Computed values

Formula & Space group & Case & Theory & Remark & Result & experiment \\
\hline
Y$_2$PtAl$_3$ & R-3m, no. 166 & - & r²SCAN & - & volume per atom 19.3 A^3/atom & - \\
K$_3$Ca$_2$F$_7$ & I4/mmm, no. 139 & - & r2SCAN+D3(BJ)-ATM & doubtful & hole effective mass m$_h$* harmonically averaged over directions 6.153 m0 & - \\
RbKNaRhH$_6$ & P3m1, no. 156 & - & rev-vdW-DF2 & - & formation enthalpy -0.34 eV atom⁻¹ & - \\
Co2HfSi2 & I4/mmm & +2% biaxial strain in the (110) plane & HSE & - & volume per atom 13.4 A^3/atom & - \\
Hf$_2$P$_2$TeSe & Imm2, no. 44 & - & MS2 & doubtful: it includes the strain energy of another functional's geometry & formation enthalpy -1.01 eV atom⁻¹ & - \\
Zn$_2$SnGeN$_4$ & I-4, no. 82 & - & HSE & - & calculated bandgap 2.03 eV & - \\
PtPd2Ga & Fmmm & - & HSE & - & electronic DOS in a window of about ±0.4 eV centered on the Fermi energy 0.356 states/eV per atom & - \\
ZrIr$_2$Zn & P4/mmm, no. 123 & - & vdW-DF3-opt1 & - & electronic DOS in a window of about ±0.2 eV centered on the Fermi energy 0.229 states/eV per atom & - \\
TlGaSSe & C2/m, no. 12 & [100] axis strained uniaxially by -1.5% & SCAN+rVV10 & - & volume per atom 25.0 A^3/atom & - \\
GaAl$_2$InAs$_2$PSb & Pm, no. 6 & - & r2SCAN+rVV10 & - & hole effective mass m$_h$* harmonically averaged over directions 0.182 m0 & - \\
SrCaS$_2$O$_8$ & R-3, no. 148 & - & r2SCAN-L & - & effective mass of electrons 0.50 m0 & - \\
HfV$_2$ & I4/mmm, no. 139 & - & GGA-PBEsol & - & room-temperature resistivity 42.9 μΩ-cm & HfV2 (Fd-3m): resistivity 70 μΩ cm (polycrystal, 293 K, four-probe) \\
Pb$_4$Hg$_2$Se$_2$TeS$_3$ & C2, no. 5 & - & SevenNet-0 (machine-learned potential) & doubtful: it relaxed to a cell whose proportions differ from the given one's by over 8% & volume per atom 30.1 A^3/atom & - \\
BaCa & P6$_3$/mmc, no. 194 & keeping the BaSr lattice & GGA-PBEsol & - & ρλ figure of merit for basal-plane transport 32.68 10⁻¹⁶ Ω m²; (ρλ)_c 29.22 10⁻¹⁶ Ω m² & - \\
ZrHfS$_3$Te & P3m1, no. 156 & +0.5% isotropic strain within the (0001) plane & r2SCAN+rVV10 & - & perpendicular strain ε$_⊥$ along the (0001) normal -0.328 % & - \\
Nb4Rh4SbP3 & P-43m & - & GGA-PBEsol & without LO-TO splitting & maximum zone-center phonon frequency (no LO-TO splitting) 293 cm-1 & - \\